Computed values

Formula & Space group & System & Method & V/N [Å^3/atom] & experiment \\
\hline
GeS$_{2}$ & I$\bar{4}$2d, tetragonal & +3% biaxial strain in the (001) plane & HSE06 & 25.4 & unstrained GeS2 (I-42d): volume 22.88 Å³/atom (diffraction) \\
YRu$_{2}$SiP & I4mm, tetragonal & - & HISS & 15.6 & - \\
NaKSeO$_{4}$ & I$\bar{4}$, tetragonal & - & r2SCAN & 20.4 & - \\
SrCd$_{2}$N$_{2}$ & P$\bar{3}$m1, trigonal & - & r2SCAN & 16.5 & - \\